Simulation summary

Formula & Symmetry & System & Theory & Remark & Result & measured \\
\hline
B2 ScRu & Pm-3m & -0.5% biaxial strain in the (001) plane & DFT-PBEsol & - & ab-plane ρ × λ 6.299 10⁻¹⁶ Ω m²; out-of-plane (c-axis) ρλ product 6.300 10⁻¹⁶ Ω m²; strain energy 0.648 meV/atom; mean in-plane stress (negative in compression) -1.383 GPa & - \\
ZrTi2B6 (zirconium titanium boride) & R-3m, no. 166 & - & DFT-PBEsol & - & B0 257 GPa & - \\
CsCl-type ScZn & - & - & PET-OMAD-S (machine-learned potential) & - & atomic volume 18.0 A^3/atom & volume 18.80 Å³/atom (diffraction) \\
OsO2 & P42/mnm & at 15 GPa & DFT (LDA) & - & atomic volume 9.7 A^3/atom & OsO2 (P42/mnm) at ambient pressure: volume 10.75 Å³/atom (diffraction) \\
GaSb (gallium antimonide) & - & +1% (001) biaxial strain & DFT-PBEsol & without LO-TO splitting & highest Γ-point phonon frequency 217 1/cm & GaSb (F-43m): highest zone-centre phonon 226 cm⁻¹ (by Raman scattering, on a bulk sample) \\
AlCu intermetallic & P4/mmm, no. 123 & - & DFT-PBEsol & - & N(E) within ~0.4 eV of EF 0.302 states/eV per atom; max. Γ phonon freq. (computed cell) 331.9 1/cm & - \\
ZnTe & F-43m & - & rSCAN & - & theoretical Eg^dir 1.816 eV & band gap 2.39 eV (2 K) \\
IrPtAg2 intermetallic & P4/mmm, no. 123 & - & DFT-PBEsol & - & N(E) within ~0.2 eV of EF 1.177 states/eV per atom; mean Fermi velocity ⟨vF⟩ 3.573 10⁵ m/s; spin polarization near EF -3.06 %; GH 50.08 GPa; Hill-averaged Young's modulus 138.8 GPa; c11 332.5 GPa & - \\
antifluorite Li2S & Fm-3m & +2.4% biaxial strain in the (111) plane, other dimensions held & GLLB-SC & - & theoretical E_gap 5.99 eV & - \\
rutile SnO2 & P42/mnm & -1.5% biaxial strain in the (001) plane & HSE06@PBE & - & theoretical Eg^dir 2.885 eV & unstrained SnO2 (P42/mnm): band gap 3.5 eV (approximate) \\
AlTaC2 (aluminum tantalum carbide) & R-3m, no. 166 & - & PET-MAD-S 1.6 (machine-learned potential) & without LO-TO splitting & highest Γ-point phonon frequency 812 1/cm & - \\
rutile GeO2 & P42/mnm & -1.5% biaxial strain in the (001) plane & PET-OMat-S+D3(BJ) (machine-learned potential) & - & strain energy 4.862 meV/atom; mean in-plane stress (negative in compression) -5.582 GPa & - \\
fluorite-type scandium dihydride & Fm-3m, no. 225 & - & DFT-PBEsol & - & N(E) within ~0.2 eV of EF 0.234 states/eV per atom; mean Fermi velocity ⟨vF⟩ 5.662 10⁵ m/s; c44 82.63 GPa & - \\
B2SiTa & R-3m, no. 166 & - & DFT-r2SCAN & - & N(E) within ~0.2 eV of EF 0.464 states/eV per atom; mean Fermi velocity ⟨vF⟩ 6.017 10⁵ m/s; directionally averaged bare plasma frequency 6.859 eV; ħω_p,ab 6.568 eV; c-axis Drude plasma frequency 7.408 eV; bulk resistivity × MFP, directional mean 7.391 10⁻¹⁶ Ω m² & - \\
AlBPSb & P3m1, no. 156 & - & DFT (LDA) & - & me* 0.26 m₀ & - \\
ZnInGaSe4 (zinc indium gallium selenide) & I-4, no. 82 & - & DFT (LDA) & - & B0 45 GPa & - \\
Li2O & Fm-3m & +2% biaxial strain in the (001) plane & DFT-PBEsol & - & wavenumber of the lowest-lying optical phonon at the Brillouin zone centre (negative if imaginary) 413.7 1/cm & - \\
ZrTiC (zirconium titanium carbide) & R3m, no. 160 & - & DFT-r2SCAN & - & N(E) within ~0.2 eV of EF 0.572 states/eV per atom; mean Fermi velocity ⟨vF⟩ 3.241 10⁵ m/s & - \\
CaZnSe2 (calcium zinc selenide) & P3m1, no. 156 & - & DFT-PBEsol & - & atomic volume 27.9 A^3/atom & - \\
rock-salt rubidium fluoride & - & - & DFT (LDA) & doubtful & hole effective mass mh* harmonically averaged over directions 2.215 m₀ & - \\
AlB2-type yttrium diboride & - & +1.5% (10-10) biaxial strain, out-of-plane dimension fixed & DFT-PBEsol & - & mean NN distance 2.159 Å; shortest B–X distance (X in the first shell) 1.882 Å; d_max from B to its first coordination shell 1.916 Å & - \\
BN & F-43m & - & DFT-PBEsol & - & atomic volume 5.9 A^3/atom & volume 5.91 Å³/atom (diffraction) \\
AlB2-type niobium diboride & P6/mmm, no. 191 & under uniaxial strain of +1% in the [11-20] direction & DFT-r2SCAN & - & ρ(300 K) 10.1 μΩ·cm & unstrained NbB2 (P6/mmm): resistivity 32 μΩ cm (300 K) \\
fluorite cadmium fluoride & Fm-3m, no. 225 & +0.75% (001) biaxial strain & DFT-HSE06 & - & theoretical E_gap 5.18 eV & unstrained CdF2 (Fm-3m): band gap 8.0 eV (approximate value) \\